According to PET-OMat-S (machine-learned potential), rutile TiO$_2$ (biaxial ε$_∥$ = -0.5%, (001) plane) has an energy relative to the unstrained cell of 0.559 meV/atom and a mean in-plane stress, positive in tension of -1.680 GPa.

According to r2SCAN, MnP-type PtSi (ε$_{biax}$ = -2.25% in the (010) plane, all other strains zero) has a mean distance to the nearest neighbour of 2.400 Å, a shortest distance from Pt to its first shell of neighbours of 2.400 Å and a longest distance from Pt to its first shell of neighbours of 2.872 Å.

At the SevenNet-0 (machine-learned potential) level, MnScC$_2$ (No. 166) (remark: doubtful: it relaxed to a cell whose proportions differ from the given one's by over 8%) shows a volume of 9.8 Å³ per atom.

According to PBE+U, Mn$_2$EuC$_2$ (No. 70) has a volume of 12.2 Å³ per atom.

According to PBEsol, YAlO$_3$ (No. 156) (ε$_{biax}$ = +2% in the (0001) plane, all other strains zero) (remark: without LO-TO splitting) has a top optical phonon of 732 cm⁻¹.

According to PBE, Cd2V2O7 (Fd-3m) (on the lattice of Cd2Ta2O7) (remark: doubtful) has a hole mass (harmonic mean over directions) of 0.964 m_e.

In experiments on CrN (Fm-3m), the ordered moment is 2.4 μB (for Cr, in the orthorhombic phase below the Néel point, by neutron diffraction). In experiments on CrN (Fm-3m), the Poisson's ratio is 0.22 (film). At the PBEsol level, B1 CrN (remark: not the ground state) shows an elastic constant C12 of 85.87 GPa, an elastic constant C44 of 66.25 GPa, a largest spin moment on one atom of 1.584 μB, a Poisson's ratio (Hill average) of 0.290, a longitudinal speed of sound in a polycrystal of 7.104 km/s and a transverse speed of sound in a polycrystal of 3.865 km/s.

At the Stillinger-Weber (force field) level, Hg3ZnSe2TeS (Pm) shows a volume of 27.1 Å³ per atom.

At the PBE level, Ti3V3Al2C4 (P-3m1) shows a volume of 11.8 Å³ per atom.

At the PBE level, Ga$_3$PAs$_2$ (No. 119) (lattice parameters set to Al$_3$PAs$_2$ values) shows a mean distance to the nearest neighbour of 2.438 Å and a mean distance from the Ga site to its 4 nearest neighbours of 2.448 Å.

According to PBEsol, ZnNaAs (No. 129) (biaxial ε$_∥$ = +0.75%, (001) plane) has a lowest optical phonon at the zone centre (negative if imaginary) of 58.15 cm⁻¹.

According to PET-OMat-S (machine-learned potential), W$_3$NbC$_2$N$_2$ (No. 25) (biaxial ε$_∥$ = +2%, (001) plane) has an energy relative to the unstrained cell of 20.64 meV/atom and a mean in-plane stress, positive in tension of 14.97 GPa.

At the PBEsol level, PtMnAs (No. 131) (lattice parameters set to MnPtSb values) shows a net moment of 1.52 μB per atom.

Experimentally, unstrained BaZrO3 (perovskite, Pm-3m) has a band gap of 5.0 eV (powder, optical spectroscopy). At the GW (G₀W₀@PBE) level, cubic BaZrO3 (Pm-3m) (+2% uniaxial strain along [111]) shows a theoretical band gap of 4.56 eV.

When AlNaSi (P4/nmm) is measured, a = 4.122, c = 7.363 Å (anti-PbFCl type, single crystal, single-crystal XRD). According to PBEsol, AlNaSi (No. 129) has a density of 2.102 g/cm³, a mean distance to the nearest neighbour of 2.747 Å, a lattice constant a of 4.109 Å, a lattice constant c of 7.306 Å and a mean distance from the Si site to its 4 nearest neighbours of 2.564 Å.

At the PBE level, La$_2$SSe$_2$ (No. 187) (remark: without LO-TO splitting) shows a top optical phonon of 303 cm⁻¹.

According to PBEsol, YLuTaNbO8 (P2) has a volume of 11.9 Å³ per atom.

At the PET-OMAD-S (machine-learned potential) level, AlSc$_2$GaN$_4$ (No. 10) shows a bulk modulus of 225 GPa.

According to PET-OMAD-S (machine-learned potential), Pb2Si4C3Ge3 (P3m1) has an elastic constant C44 of 41.06 GPa, a Poisson's ratio (Hill average) of 0.272, a longitudinal speed of sound in a polycrystal of 5.111 km/s, a transverse speed of sound in a polycrystal of 2.858 km/s and an elastic Debye temperature of 360.2 K.

At the rVV10 level, AlBNSb (No. 156) shows a density of 4.492 g/cm³, a mean distance to the nearest neighbour of 2.029 Å, a lattice constant a of 3.191 Å, a lattice constant c of 14.55 Å and a mean distance from the Sb site to its 3 nearest neighbours of 2.562 Å.

At the optB88-vdW level, ZnCaO$_2$ (No. 141) shows a volume of 12.0 Å³ per atom.

At the optB88-vdW level, Nb3W2Mo (P3m1) (-0.8% uniaxial strain along [11-20]) shows a volume of 17.0 Å³ per atom.

According to PBEsol, Ru$_3$PdSiGe$_3$ (No. 6) has a mean distance from the Ru site to its first shell of neighbours of 2.636 Å.

According to PBE, an atomically thin sheet of ordered InSe$_{0.5}$S$_{0.5}$ (both in-plane lattice constants changed by +2%) (remark: doubtful) has an electron affinity of 4.91 eV.